First-principles data

## YBi2O4Cl (P4/mmm)
G0W0 from r2SCAN results
calculated band gap by G0W0: 2.84 eV
measured: band gap 2.5 eV (powder, diffuse reflectance)